Computed values

Compound	Symmetry	Case	Method	Remark	Result	experimental value
CsOsWO6	Imma	189Os Mössbauer spectrum	r2SCAN	-	isomer shift δ at the Os site referred to the iridium-189 source -0.01 mm/s; eQV_zz(Os) -10.97 mm/s; EFG tensor eigenvalue V_zz for Os -15.4 ×10²¹ V/m²; EFG asymmetry (Os) 0.14	-
AlO3V	Pnma, No. 62	-	r2SCAN with spin–orbit coupling	-	magnetocrystalline anisotropy K 0.021 MJ/m³; E_MAE 0.0058 meV per magnetic atom	-
FeNb4Ru5	C2/m, No. 12	-	r2SCAN with spin–orbit coupling	-	magnetocrystalline anisotropy K 0.21 MJ/m³; E_MAE 0.20 meV per magnetic atom	-
Cu4IrZn3	Immm, No. 71	193Ir Mössbauer spectroscopy	r2SCAN	-	Ir Mössbauer ΔE_Q 1.48 mm/s; EFG tensor eigenvalue V_zz for Ir 9.29 ×10²¹ V/m²; EFG asymmetry (Ir) 0.46	-
CoCsK2O2	I4/mmm, No. 139	-	r2SCAN shifted to the HSE06 gap	-	direct optical absorption onset E_onset at 10 μm⁻¹ 3.84 eV	-
thorium oxyselenide (ThOSe)	P4/nmm, No. 129	structure relaxed at the r²SCAN level	G0W0 and the Wannier-Mott model, for the lowest exciton, which may be dark or indirect	with the binding by the Wannier–Mott model	calculated optical bandgap (E_g^opt) 1.92 eV	band gap 1.65 eV (single crystal, single-crystal optical absorption)
Mg3BN3	P63/mmc	O on N's site, site 2c at 1/3 2/3 0.25, in the growth that favours it most	r2SCAN with HSE06 band edges	-	formation energy (E_F = E_g/2) -0.37 eV	-
Cu on In2AsP(001)	-	-	r2SCAN with HSE06 band edges	this method failed a lab check: a barrier's change between two contacts on one III–V crystal; this method failed a lab check: a barrier's change between two nitrides or other such compounds on Si or Ge	barrier height Φ_Bn 0.00 eV	-
Mg3Pd	P6_3cm, No. 185	-	r2SCAN	-	spectral width of the hyperbolic regime 0.00 eV	-
YAuIn2	I4/mmm	197Au Mössbauer spectrum	r2SCAN	-	Au Mössbauer ΔE_Q -0.51 mm/s; EFG tensor eigenvalue V_zz for Au -4.78 ×10²¹ V/m²; EFG asymmetry (Au) 0.00	-
AuCa2Ge4Pt3	P-4m2, No. 115	-	r2SCAN	-	EFG tensor eigenvalue V_zz for Au 6.77 ×10²¹ V/m²; EFG asymmetry (Au) 0.00	-
Br6PbTlV	P312, No. 149	-	r2SCAN with spin–orbit coupling	-	m_orb(V) for M ∥ c 0.002 μB; m_orb(Br) for M ∥ c 0.002 μB; orbital magnetic moment of bromine with spins along [1 −1 0] 0.002 μB	-
MnCrVS4	Cm	-	r2SCAN	-	square root of the per-axis mean-square displacement (MSD) of Mn at 0 K 0.046 Å; square root of the per-axis mean-square displacement (MSD) of Cr at 0 K 0.042 Å; square root of the per-axis mean-square displacement (MSD) of V at 0 K 0.044 Å; square root of the per-axis mean-square displacement (MSD) of S at 0 K 0.048 Å	-
IrNa4O8Pd3	C2/m, No. 12	-	r2SCAN	-	Ir-site μ_spin magnitude (incl. SOC) 0.18 μB; total spin magnetic moment with spin-orbit coupling 0.42 μB per formula unit	-
AuRh4Zn5	P4/mmm, No. 123	197Au Mössbauer spectroscopy	r2SCAN	-	Au Mössbauer ΔE_Q -1.54 mm/s; EFG tensor eigenvalue V_zz for Au -14.5 ×10²¹ V/m²; EFG asymmetry (Au) 0.00	-
PdPt2Rh	P4/mmm, No. 123	-	r2SCAN	-	EFG tensor eigenvalue V_zz for Rh 0.38 ×10²¹ V/m²; EFG tensor eigenvalue V_zz for Pd -0.07 ×10²¹ V/m²; magnitude of the Pd quadrupole coupling constant 1.11 MHz; highest NQR transition frequency for Pd 0.333 MHz	-
MnO6SeSr	P312, No. 149	-	r2SCAN with spin–orbit coupling	-	orbital magnetic moment of manganese with spins along [0.02 0 1] -0.014 μB; orbital magnetic moment of manganese with spins along [1 0 −0.02] -0.013 μB	-
La2TaIr3Si4	P-4m2	-	r2SCAN	-	magnitude of the Ta quadrupole coupling constant 820 MHz; highest NQR transition frequency for Ta 176 MHz	-
CoIr	Pmmn, No. 59	-	r2SCAN	-	EFG tensor eigenvalue V_zz for Co 2.08 ×10²¹ V/m²; EFG asymmetry (Co) 0.20; magnitude of the Co quadrupole coupling constant 21.1 MHz; highest NQR transition frequency for Co 4.50 MHz; EFG tensor eigenvalue V_zz for Ir 5.74 ×10²¹ V/m²; EFG asymmetry (Ir) 0.96	-
InSY3	Pnma, No. 62	-	r2SCAN+rVV10	-	energy above the hull (EAH) 10 meV/atom; N(E_F) 0.48 per eV per atom; bare electronic specific heat coefficient γ 5.65 mJ/(mol K²)	-
IrCu5Al6	Immm	-	r2SCAN	-	EFG tensor eigenvalue V_zz for Ir -4.61 ×10²¹ V/m²; EFG asymmetry (Ir) 0.68; magnitude of the Ir quadrupole coupling constant 91.0 MHz; highest NQR transition frequency for Ir 48.8 MHz	-
HfPtZr2	P4/mmm, No. 123	-	r2SCAN	-	interstitial electron count per f.u. 0.12	-
RbCr(C2O4)2·2H2O	C2/m, No. 12	-	r2SCAN with spin–orbit coupling	-	orbital magnetic moment of chromium with spins along [1 0 0.14] -0.020 μB	-
Al2O7Sb2Sr	R32, No. 155	substitutional Si on the Al site, in the growth limit that most favours this defect	r2SCAN with HSE06 band edges	-	formation energy (E_F = E_g/2) 0.20 eV	-